Calculated properties

With r²SCAN, we obtain for ordered Na0.25Rb0.75H (Pmmm) a calculated band-gap energy of 2.8 eV.
With r²SCAN, we obtain for RuCo2NiSi8 (P2/m) (remark: doubtful: it includes the strain energy of another functional's geometry) an E_form of -0.4 eV atom⁻¹.
With GGA-PBE, we obtain for IrRhAl2 (P4/mmm) a volume per atom of 14 Å3/atom.
Calculations on VSiC2 (P63mc) (at 5 GPa) with GGA-PBEsol yield a cell length a of 3.077 angstrom, a lattice parameter c of 10.36 angstrom, a ρ of 4.031 g/cm^3, an average nearest-neighbor distance ⟨d_NN⟩ of 1.887 angstrom and a mean distance between the vanadium site and the 4 closest atoms of 1.936 angstrom.
Calculations on Pb3HfSnO7 (I4mm) with GGA-PBE yield an average electron effective mass of 0.47 m_0.
Calculations on Hf5Nb3C8 (P4/mmm) (+1.5% biaxial strain in the (100) plane) with GGA-PBEsol yield a volume per atom of 12 Å3/atom.
Calculations on Li6Hf2S7 (C2/c) with GGA-PBE yield a ρ of 3.712 g/cm^3, an average nearest-neighbor distance ⟨d_NN⟩ of 2.478 angstrom, a cell length a of 12.73 angstrom, a cell parameter along the b axis of 7.280 angstrom, a lattice parameter c of 12.26 angstrom and a conventional unit-cell parameter β of 101.1 °.
With GGA-PBEsol, we obtain for SiO2 (P6222) an energy relative to the P43212 phase of 6.92 meV/atom.
Calculations on Ga6NP5 (C222) ((001) in-plane biaxial strain of +2.4%) with DFT-LDA yield a directionally averaged hole effective mass (harmonic mean) of 0.138 m_0.
Calculations on D0a MoNi3 (keeping the TaNi3 lattice) with GGA-PBEsol yield an average nearest-neighbor distance ⟨d_NN⟩ of 2.518 angstrom and a mean distance between the molybdenum site and the 12 closest atoms of 2.564 angstrom.
With GGA-PBE, we obtain for fcc cobalt a volume per atom of 11 Å3/atom. Experimentally, it has a volume of 11.17 Å³/atom (diffraction).
Calculations on B3N2P (Cm) with MACE-MPA-0+D3(BJ) (machine-learned potential) (remark: doubtful: it relaxed to a cell whose proportions differ from the given one's by over 8%) yield a bulk modulus of 231 GPa.
With SevenNet-0 (machine-learned potential), we obtain for BaLuO2I (Cmcm) an E_form of -2.8 eV atom⁻¹.
Calculations on Ti3Co3GeSi2 (P-6) (+2.4% axial strain along [1-100] at fixed cross-section) with revTPSS yield a mean density of states in a window of roughly ±0.2 eV centred on E_F of 0.779 states/eV per atom.
Calculations on copper monoselenide (F-43m) (keeping the CuS lattice) with r²SCAN (remark: without LO-TO splitting) yield a highest-frequency Γ mode without LO–TO splitting of 280 cm^-1. Experimentally, unstrained CuSe (hexagonal CuSe, P63/mmc) has a highest zone-centre phonon of 262 cm⁻¹ (powder, micro-Raman spectroscopy).
With GGA-PBE, we obtain for Ag4CuNiSn2 (Pm) (-1.2% biaxial strain in the (010) plane) a mean density of states in a window of roughly ±0.2 eV centred on E_F of 0.369 states/eV per atom.
With vdW-DF-C09, we obtain for AlBAs2 (C2/m) a volume per atom of 18 Å3/atom.
Calculations on HfZrSn2Se8 (C2) (-3% biaxial strain in the (010) plane, other dimensions held) with GGA-PBE yield a calculated smallest direct gap of 0.795 eV.
Calculations on V2W2CN3 (Pmm2) with r²SCAN yield a mean density of states in a window of roughly ±0.2 eV centred on E_F of 0.276 states/eV per atom.
With GGA-PBEsol, we obtain for sodium zinc fluoride (Pnma) ((001) in-plane biaxial strain of +1.5%) (remark: doubtful) a directionally averaged hole effective mass (harmonic mean) of 1.567 m_0.
Calculations on MnFe2Ni9 (P-3m1) with WC yield a mean density of states in a window of roughly ±0.4 eV centred on E_F of 0.835 states/eV per atom, a spin polarization near the Fermi level of -32.55 % and a max. atomic spin moment m_s of 3.091 μ_B.
With SevenNet-l3i5 (machine-learned potential), we obtain for HfZrCN (R3m) (+3% biaxial strain in the (0001) plane) a total energy per atom referenced to zero strain of 29.84 meV/atom and a mean in-plane stress σ_∥ (positive = tensile) of 12.31 GPa.
With r²SCAN, we obtain for ordered Ga0.75Al0.25N (Amm2) (under uniaxial strain of +1% in the [010] direction) a directionally averaged hole effective mass (harmonic mean) of 0.480 m_0, a total energy per atom referenced to zero strain of 1.015 meV/atom and a stress along the uniaxial loading direction (positive for tension) of 2.931 GPa.
With GGA-PBE, we obtain for Ge4Si3 (R3m) (ε_biax = -3.6% in the (0001) plane, all other strains zero) a total energy per atom referenced to zero strain of 37.05 meV/atom and a mean in-plane stress σ_∥ (positive = tensile) of -8.005 GPa.